Computed values

1. Ba2LaTaO6 in R-3, -3% biaxial strain in the (0001) plane, other dimensions held: GGA-PBEsol calculated minimum direct energy gap 3.856 eV
2. monoclinic ZrK2Cl2I4 in C2/m: HSE atomic volume 39.6 Å³/atom
3. ZrNiCuAl in P-3m1: r²SCAN atomic volume 14.9 Å³/atom
4. monoclinic SnCdCu2Se3Te in Cm: GGA-PBEsol atomic volume 25.3 Å³/atom
5. monoclinic CdVI4 in C2/m: HSE06+D3(BJ) calculated band-gap energy 2.31 eV
6. half-Heusler PdTiGe, +0.75% (110) biaxial strain: PET-OMat-S (machine-learned potential) softest optical mode frequency at q = 0 (negative if unstable) 197.0 cm⁻¹
7. orthorhombic PdSr2O4 in Cmmm: GGA-PBEsol softest optical mode frequency at q = 0 (negative if unstable) 93.66 cm⁻¹
8. PbF2 in Fm-3m: PET-OMAD-S (machine-learned potential) GH 19.08 GPa, Young's modulus E in the Hill approximation 52.33 GPa, elastic constant C11 95.65 GPa, elastic constant C12 53.61 GPa, elastic constant C44 17.89 GPa, polycrystalline Poisson's ratio ν (Hill average) 0.371; vs observed: shear modulus = 22.43 GPa (fluorite, single crystal, 298 K, Hill average of single-crystal constants, resonance), Young's modulus = 60.6 GPa (β), C11 = 93.4 GPa (CaF2 type, single crystal, 298 K), C12 = 46.63 GPa (cubic, single crystal, 298 K), C44 = 20.84 GPa (single crystal, single-crystal elastic measurement), Poisson's ratio = 0.334 (fluorite, 298 K, Hill average of single-crystal elastic constants, resonance)
9. tetragonal Al2CuTi in P4mm: GGA-PBEsol electronic density of states near the Fermi level (within about 0.2 eV) 0.668 states/eV per atom, average Fermi velocity 3.757 10⁵ m/s, GH 47.86 GPa, Young's modulus E in the Hill approximation 126.4 GPa, elastic constant C11 159.9 GPa, elastic constant C12 91.43 GPa
10. SrPdP in I41md, -1% uniaxial strain along [100]: SG4 electronic density of states near the Fermi level (within about 0.2 eV) 0.420 states/eV per atom, energy relative to the unstrained structure 0.653 meV per atom, uniaxial stress σ (positive in tension) -0.938 GPa
11. tetragonal InAu2 in I4/mmm, in the Au2Al lattice: GGA-PBEsol mean NN distance 2.759 angstrom, average of the 14 shortest interatomic distances from the In site 2.945 angstrom
12. RhPd3 in I4/mmm, on the lattice of RhCu3: r²SCAN (remark: doubtful) isotropically averaged Drude plasma energy 7.059 eV, intraband plasma frequency ωp (E ∥ ab) 7.502 eV, c-axis Drude plasma frequency 6.076 eV
13. tetragonal Au2RhSc in P4/mmm, +1.5% [110] uniaxial strain: r²SCAN atomic volume 16.6 Å³/atom
14. BaSnWO6 in P312, on the lattice of SrSnWO6: HSE calculated minimum direct energy gap 3.998 eV
15. rhombohedral Ta3NbTi2N6 in R3: vdW-DF-cx (remark: doubtful: it includes the strain energy of another functional's geometry) E_f -1.33 eV/atom
16. orthorhombic Fe6Mo2CrSi3 in Immm: MACE-MPA-0 (machine-learned potential) E_f -0.21 eV/atom